First-principles data

7M-calcium pyrotantalate; revPBE; cell length a 12.908 Å; cell length b 7.498 Å; unit-cell parameter c 43.241 Å; unit cell parameter beta 95.69 deg
holmium orthoferrite (Pnma); BLYP; formation enthalpy -2.53 eV/atom [observed: formation enthalpy -1389 kJ/mol (compiled experimental thermochemistry)]
Sr2ZnSn2OS6 (P-421m); HSE06; V/N 25.1 Å³ per atom
B1 potassium chloride; r²SCAN-L; cell length a 6.246 Å [observed: a = 6.283 Å (rock salt)]
Li2In2SiSe6 (Cc); AM05; formation enthalpy -0.74 eV/atom
Ba4Ru3O10 (Cmce); PBE+D3; bulk modulus B 105 GPa [observed: bulk modulus 113.3 GPa (X-ray diffraction to 5.4 GPa)]
dysprosium orthoferrite (Pnma); RPBE; V/N 11.8 Å³ per atom [observed: volume 11.31 Å³/atom (293 K, diffraction)]
GdScS3 (Pnma); vdW-DF3-opt2; cell length a 7.047 Å; cell length b 9.432 Å; unit-cell parameter c 6.346 Å [observed: a = 7.036, b = 9.457, c = 6.383 Å (diffraction, on the paper's own axes)]